According to PET-OMat-S (machine-learned potential), BaAg$_2$GeS$_3$Se [P2$_1$] (-2% (100) biaxial strain) has a V/N of 25.3 Å^3/atom. According to MACE-MPA-0 (machine-learned potential), Fe$_2$Co$_5$Zn [I4/mmm] has a V/N of 11.7 Å^3/atom. According to GGA-PBEsol, kesterite CZTS (-2.4% uniaxial strain parallel to [110]) has a V/N of 19.3 Å^3/atom. When unstrained Cu2ZnSnS4 (I-4) is measured, the volume is 20.02 Å³/atom (293 K, diffraction). At the PET-MAD-S 1.6 (machine-learned potential) level, TiTaRe$_3$ [Fmm2] shows a V/N of 15.5 Å^3/atom. According to HSE12s, KHgBr$_3$ [Pm-3m] has a V/N of 34.3 Å^3/atom. According to optB88-vdW, CaPdAl$_2$Ge [I4mm] has a V/N of 19.5 Å^3/atom. At the r²SCAN level, Rb$_2$MgF$_2$I$_2$ [I4/mmm] shows a V/N of 26.8 Å^3/atom. At the HSE level, chalcopyrite cadmium silicon arsenide [I-42d] (at a pressure of 1 GPa) shows a V/N of 23.6 Å^3/atom. At the LDA level, foordite tin niobate shows a V/N of 12.5 Å^3/atom. Experimentally, it has a volume of 12.87 Å³/atom (diffraction). At the r²SCAN+D3(BJ) level, MgAl$_2$GeO$_6$ [P-3m1] (-1.6% (0001) biaxial strain) shows a V/N of 10.1 Å^3/atom. At the PET-OMat-S (machine-learned potential) level, CoRuHf3Si4 [Cm] shows a V/N of 15.6 Å^3/atom. According to GGA-PBEsol, Ga2AlN2Sb [Imm2] has a V/N of 17.0 Å^3/atom.